Calculated properties

According to GAM, FeIr₄In₃ (P4/mmm) (+2.4% biaxial strain in the (001) plane) (remark: doubtful: it relaxed to a cell whose proportions differ from the given one's by over 8%) has a computed electronic band gap of 0.0 eV.
According to r²SCAN, ordered Ge₀.₃₇₅Sn₀.₃₇₅Si₀.₂₅ (Cm) (+0.5% biaxial strain in the (001) plane) has a volume of 26 A^3/atom.
According to HSE, Ca₃HfTiO₇ (I4mm) (at 4 GPa) has a computed direct band gap of 3.732 eV.
According to LMBJ, double perovskite Sr₂AlNbO₆ (-3% biaxial strain in the (001) plane) (remark: doubtful) has a direction-averaged hole mass mh (harmonic mean) of 1.335 m₀.
At the GW (G₀W₀@HSE06) level, Ba₃TiO₅ (P4̄3m) shows a computed electronic band gap of 4.0 eV.
According to HISS, CeS2 (P4/nmm) has a computed electronic band gap of 0.0 eV.
At the EAM (force field) level, PtAgCuAl (Pmmm) (remark: doubtful: it relaxed to a cell whose proportions differ from the given one's by over 8%) shows a volume of 15 A^3/atom.
At the r²SCAN level, La₄RhLi₃ (Pmm2) shows a near-Fermi-level density of states (DOS, window half-width ≈ 0.2 eV) of 1.018 states/eV per atom, a polycrystalline shear modulus in the Voigt-Reuss-Hill approximation of 7.13 GPa, a Young's modulus E in the Hill approximation of 19.43 GPa, a ν (Hill average) of 0.363, a longitudinal sound velocity vl (polycrystalline) of 2.609 km s⁻¹ and a transverse elastic wave velocity in the polycrystal of 1.211 km s⁻¹.
According to HSE, CuSi (Immm) has a near-Fermi-level density of states (DOS, window half-width ≈ 0.2 eV) of 0.197 states/eV per atom and an avg. Fermi velocity vF of 10.11 10⁵ m/s.
According to r²SCAN+SOC, RbLuTe₂ (P6₃/mmc) has a volume of 36 A^3/atom.
As measured, ZrPo (P63/mmc) has a volume of 24.30 Å³/atom (diffraction). According to PBEsol+SOC, ZrPo (P6₃/mmc) has a volume of 25 A^3/atom.
When Te0.4Se0.6 (alloy, P3121) is measured, the band gap is 1.25 eV (film, transmittance and reflectance). According to MGGAC, Se3Te2 (Cc) (+3.6% biaxial strain in the (001) plane) has a computed direct band gap of 1.734 eV.
According to r²SCAN, Ti2BiAs (R-3m) has a crystallographic density Dx of 7.806 g/cc, an average nearest-neighbor distance of 2.637 Å, a lattice parameter along the a axis of 3.785 Å, a c of 19.52 Å and a ⟨d⟩ from the Ti site to its 3 NNs of 2.536 Å.
Measurements on Ag2PdO2 (Immm) find a volume of 13.56 Å³/atom (diffraction). According to PET-MAD-S 1.6 (machine-learned potential), Ag₂PdO₂ (Immm) has a volume of 14 A^3/atom.
At the MACE-MPA-0 (machine-learned potential) level, Ti₅IrGa₂ (I4/mmm) shows a wavenumber of the lowest-lying optical phonon at the Brillouin zone centre (negative if imaginary) of 82.07 cm-1.
At the LDA level, Ti2CoAl2 (R3m) shows a magnetic moment per atom of 0.0 μB per atom.
According to GGA-PBEsol, Sb₅AlN₃As₃ (P3m1) has a formation energy per atom of 0.2 eV/atom.
At the HSE level, SnGeO₃ (R3̄) (-1% uniaxial strain along [11-20]) shows a computed direct band gap of 3.924 eV.
At the LDA level, VO (R3̄m) (started as R-3m) shows a near-Fermi-level density of states (DOS, window half-width ≈ 0.4 eV) of 0.693 states/eV per atom.
At the PET-OMat-S (machine-learned potential) level, PtPd₃Co₄ (I4/mmm) shows a wavenumber of the lowest-lying optical phonon at the Brillouin zone centre (negative if imaginary) of 94.40 cm-1.
At the PET-OMat-S (machine-learned potential) level, NbW₄Mo₅ (P4/mmm) (remark: without LO-TO splitting) shows a highest phonon wavenumber at q = 0 (without LO–TO splitting) of 263 cm-1.
According to LDA, CrIr₃ (Pm3̄m) (-0.75% uniaxial strain along [111]) has a volume of 13 A^3/atom.
In the lab, C16H24Cl2N2O4 (P-1) shows a volume of 8.71 Å³/atom (100 K, diffraction). According to r²SCAN+D3(BJ)-ATM, C16H24Cl2N2O4 (P-1) has a volume of 9 A^3/atom.
In the lab, C2H6Cd (P21/c) at ambient pressure shows a volume of 11.16 Å³/atom (150 K, diffraction). According to rev-vdW-DF2, C₂H₆Cd (P2₁/c) (at 6 GPa) has a volume of 8 A^3/atom.